First-principles data

Formula & Space group & Method & Modulus of rigidity (G) [GPa] & Young's modulus of elasticity [GPa] & experiment \\
\hline
tetragonal La$_{2}$O & P4/mmm & r2SCAN & 29 & 77 & - \\
BiCuTe2 & P3m1 & r2SCAN+rVV10 & 22 & 59 & - \\
rhombohedral NiHfF$_{6}$ & R$\bar{3}$ & r2SCAN+U & 27 & 50 & - \\
monoclinic Li$_{2}$In$_{2}$GeS$_{6}$ & Cc & r2SCAN+rVV10 & 19 & 47 & - \\
orthorhombic AgMgInSe$_{3}$ & C222$_{1}$ & r2SCAN & 15 & 41 & - \\
tetragonal Ca$_{4}$In$_{2}$N & I4$_{1}$/amd & r2SCAN & 37 & 88 & - \\
tetragonal ZnBe$_{3}$Se$_{4}$ & I$\bar{4}$2m & r2SCAN & 48 & 119 & - \\
tetragonal YAu$_{2}$Si$_{2}$ & I4/mmm & r2SCAN & 49 & 130 & - \\
tetragonal NaAg$_{4}$Ga$_{2}$ & I4/mmm & r2SCAN & 18 & 49 & - \\
Han purple (BaCuSi$_{2}$O$_{6}$) & I4/mmm & r2SCAN & 32 & 84 & - \\
tetragonal Mg$_{4}$Ni & I4/m & r2SCAN+rVV10 & 33 & 81 & - \\
Ba3SrMg4F16 & Cm & r2SCAN & 34 & 87 & - \\
LiCoPO4 & Cc & r2SCAN+U & 28 & 74 & LiCoPO4 (Pnma): Young's modulus 137 GPa (polycrystal, 98% dense, nanoindentation) \\
Ca5Ga2As6 & Pbam & r2SCAN+rVV10 & 39 & 95 & - \\
Zr$_{3}$InC$_{2}$ MAX phase & - & r2SCAN & 104 & 253 & - \\
orthorhombic YNiAg & Cmcm & r2SCAN & 33 & 88 & - \\